Simulation summary

cubic zirconia
functional: DFT (PBE)
calculated energy band gap: 3.34 eV
experiment: band gap 5.8 eV (cubic fluorite, indirect)

(010) monoclinic Ga2Al3P5 surface [No. 8], 7.7 Å slab
functional: HSE06@PBE
EA: 3.96 eV

W2Se3Te [C2/m]
functional: PBE+D3(BJ)
volume per atom: 21.1 A^3/atom

tetragonal Mg3Zn2O5 [No. 139], Bi replacing Mg (site 1 of 2), 1 in every 15 substituted
functional: DFT (PBEsol)
energy of substitution: 6.95 eV

(11-20) rhombohedral Si2CGe surface [No. 160], 6.8 Å slab
functional: DFT (PBEsol)
DOS near EF (about ±0.2 eV): 0.195 states/eV per atom

ringwoodite (magnesium orthosilicate)
functional: rigid-ion Morse (force field)
volume per atom: 9.7 A^3/atom
experiment: volume 9.36 Å³/atom (diffraction)

Ta2O5 [Cmmm], (010) surface, 19.5 Å film
functional: PW91
ionization potential: 5.37 eV

(001) MnP-type platinum silicide surface, 11.9 Å slab
functional: DFT (PBE)
remark: doubtful: it includes the strain energy of another functional's geometry
surface energy γ: 1.43 J/m^2

seifertite (silica), neutral O monovacancy, 24-atom cell, Si-rich growth conditions
functional: PET-OMat-S (machine-learned potential)
defect formation energy: 2.45 eV

(100) orthorhombic Cd2Hg3Se2Te3 surface [No. 44], 9.0 Å slab
functional: DFT (PBEsol)
EA: 4.37 eV

Nb, (111) film, about 8 Å thick, with Mo for the outermost Nb
functional: DFT (PBEsol)
work function: 4.28 eV

BaPbO3 [Imma]
functional: DFT (PBE)
unit-cell edge length a: 6.132 Å
b-axis length: 8.678 Å
length of lattice vector c: 6.218 Å
experiment: a = 6.007, b = 8.476, c = 6.063 Å (diffraction, on the paper's own axes)